DFT results

Crystal  Symmetry  System  measured  Functional  Remark  Result
c-BN  -  (110) face, 15.3-Å-thick slab  -  DFT (r2SCAN)  -  ionization energy 6.91 eV
ordered Ga0.8Al0.2P0.4As0.6  R3m, rhombohedral  (11-20) face, 7.9-Å-thick slab  -  DFT (r2SCAN)  doubtful: it includes the strain energy of another functional's geometry  surface energy γ 0.79 J/m^2
InAl2AsBi2  Cm, monoclinic  (010) face, 4.5-Å-thick slab  -  SevenNet-0 (machine-learned potential)  -  surface energy γ 0.31 J/m^2
vacancy-ordered double perovskite SnRb2Cl6  -  -  volume 28.94 Å³/atom (diffraction)  DFT-PBE  -  V/N 31.5 Å³ per atom
ordered Sc0.4In0.4Ga0.2N  Cm, monoclinic  C(N) center (site 4 of 5), substitution level 1/15  -  PW91  doubtful: it includes the strain energy of another functional's geometry  energy of substitution 3.43 eV
InGaZnO4  Imma  neutral In-on-Ga antisite, 28-atom cell, from the pure elements  -  SevenNet-0 (machine-learned potential)  -  formation enthalpy 0.88 eV
SnGe2O6  C2, monoclinic  -  -  DFT-PBE  -  density ρ 4.237 g cm⁻³; mean nearest-neighbour (NN) spacing 1.789 angstrom; lattice parameter a 9.368 angstrom; b lattice parameter 5.059 angstrom; c 5.953 angstrom; angle between the a and c axes of the conventional cell 90.36 degrees
Sb2Se3  Pnma, orthorhombic  2D sheet, 1-layer-thick film  bulk Sb2Se3 (Pnma): band gap 1.2 eV (300 K)  HSE06@PBE  -  theoretical bandgap energy 1.36 eV
PdPtGe  P1  neutral Pt-on-Pd antisite (site 3 of 3), 27-atom cell, from the pure elements  -  DFT (r2SCAN)  -  formation enthalpy 0.15 eV
MgSiO3  C2/m, monoclinic  V(Mg)^0 center, supercell size: 30 atoms  -  DFT-PBEsol  -  mean outward NN displacement Δr around the defect 0.015 angstrom; maximum host-atom displacement 0.222 angstrom
Al2ScYO6  R3, rhombohedral  -  -  DFT-PBEsol  -  mixing enthalpy with respect to R32 ScAlO3 and R32 YAlO3 -16.10 meV per atom
BiSbTe3  -  2D sheet  -  DFT-PBE  -  ionization energy 5.20 eV